{"formula": "Heusler Ni2HfAl", "sg": "Fm-3m", "xc": "HSE06+D3", "lattice constant a [Å]": 5.969, "expt.": "a = 6.08 Å"}
{"formula": "wurtzite cuprous hydride", "xc": "PBE+D3", "calculated least direct gap [eV]": 1.43}
{"formula": "wakefieldite-(Nd) (neodymium orthovanadate)", "xc": "rVV10", "formation energy [eV/atom]": -3.19}
{"formula": "SmBiW2O9", "sg": "Pnma, No. 62", "xc": "PBEsol", "formation energy [eV/atom]": -2.36}
{"formula": "mohite (dicopper tin trisulfide)", "xc": "r2SCAN+D4", "lattice constant a [Å]": 6.615, "lattice constant b [Å]": 11.453, "lattice constant c [Å]": 6.636, "cell angle β [degrees]": 109.65, "expt.": "a = 6.65, b = 11.53, c = 6.66 Å (powder, on the paper's own axes)"}
{"formula": "tungsten tetrachloride oxide (WOCl4)", "sg": "I4, No. 79", "xc": "r²SCAN", "cohesive energy [eV per atom]": 4.04}
{"formula": "akimotoite (MgSiO3)", "sg": "R-3", "xc": "optB88-vdW", "bulk modulus [GPa]": 197, "expt.": "bulk modulus = 212 GPa (ilmenite, 300 K)"}
{"formula": "KH", "sg": "Fm-3m", "xc": "r2SCAN+rVV10", "cohesive energy [eV per atom]": 1.94, "expt.": "cohesive energy = 1.91 eV per atom"}
{"formula": "cubic diamond (carbon)", "xc": "MS2", "isotropic shear modulus [GPa]": 554, "isotropic Young's modulus [GPa]": 1191, "isotropic Poisson's ratio": 0.0741, "elastic constant C11 [GPa]": 1125, "elastic constant C12 [GPa]": 137, "elastic constant C13 [GPa]": 137, "expt.": "shear modulus = 534 GPa, Young's modulus = 1000 GPa (diamond, type IIa), Poisson's ratio = 0.07 (diamond, CVD), C11 = 1100 GPa (diamond, single crystal, accuracy about 10 per cent, diffuse X-ray scattering), C12 = 124 GPa (cubic, single crystal)"}
{"formula": "orthorhombic perovskite calcium zirconium trioxide", "xc": "r²SCAN", "isotropic shear modulus [GPa]": 93.6, "isotropic Young's modulus [GPa]": 236, "isotropic Poisson's ratio": 0.259, "elastic constant C11 [GPa]": 311, "elastic constant C12 [GPa]": 91.1, "elastic constant C13 [GPa]": 118, "expt.": "Young's modulus = 180 GPa (ceramic)"}
{"formula": "Hg3Se2Br2", "sg": "C2/m, No. 12", "xc": "BLYP", "remark": "it relaxed far from the starting structure", "calculated band gap [eV]": 1.41, "expt.": "band gap = 2.22 eV (direct)"}
{"formula": "Lu5Ge3", "sg": "P63/mcm", "xc": "PBEsol", "volume [Å³/atom]": 22.1}
{"formula": "h-yttrium manganate", "sg": "P6_3cm, No. 185", "xc": "r2SCAN+D4", "lattice constant a [Å]": 6.100, "lattice constant c [Å]": 11.429, "expt.": "a = 6.139, c = 11.426 Å (single crystal, powder X-ray diffraction of ground crystal)"}
{"formula": "Cs2AgSbCl6 double perovskite", "sg": "Fm-3m", "xc": "PBE", "volume [Å³/atom]": 31.9, "expt.": "volume = 30.32 Å³/atom (213 K, diffraction)"}
{"formula": "chalcopyrite CuGaTe2", "sg": "I-42d", "case": "on the r2SCAN+rVV10 structure", "xc": "r2SCAN0", "calculated least direct gap [eV]": 2.24, "expt.": "band gap = 1.24 eV (at about 300 K)"}
{"formula": "cadmium silicon diphosphide (CdSiP2)", "sg": "I-42d, No. 122", "xc": "vdW-DF2", "volume [Å³/atom]": 23.1}